Calculated properties

rock-salt ZnO [No. 225] by PBE+D3(BJ) -> formation energy per atom -1.3 eV atom⁻¹ [measured: ZnO (hexagonal, P63mc): formation enthalpy = -350.5 kJ/mol (298 K)]
InAl2PAs2 [No. 8] by PBE+D3 -> formation energy per atom -0.5 eV atom⁻¹
SiSnGe2O8 [Cmmm] by DFT (PBE) -> hole conductivity effective mass (directional harmonic mean) 1.553 m_0
rutile MgF2 [P42/mnm], -1.2% biaxial strain in the (001) plane by PET-OMAD-S (machine-learned potential) -> volume per atom 11 Å³ per atom [measured: unstrained MgF2 (P42/mnm): volume = 10.73 Å³/atom (diffraction)]